Formula, Space group, System, Functional, Remark, net magnetization [μ_B/atom], observed
paramontroseite VO2, -, ε_biax = -2% in the (001) plane, PBEsol+U, -, 0.33, -
FeMn3Lu2, R-3m, -, DFT-HSE06, -, 2.32, -
Ag5Eu, F-43m, -, PBEsol+U, -, 1.21, -
CoNbTi4, P4/mmm, applied [001]–[100] shear of +2.25%, DFT-PBEsol, -, 0.03, -
TiZr2VN4, Cmmm, with the lattice vectors of HfZr2TiN4, DFT-r2SCAN, doubtful, 0.19, -
WFeSr2O6, Fm-3m, -, PBEsol+SOC, -, 0.40, -
Fe5Ga, Cmmm, +1.6% biaxial strain in the (001) plane, MS-PBEl, -, 2.05, -
L10 FeNi, -, ε_biax = +1% in the (110) plane, LAK, -, 1.82, "unstrained Fe0.5Ni0.5 (alloy, Fm-3m): saturation moment per atom = 1.69 μB (experimental value quoted from Swartzendruber et al.)"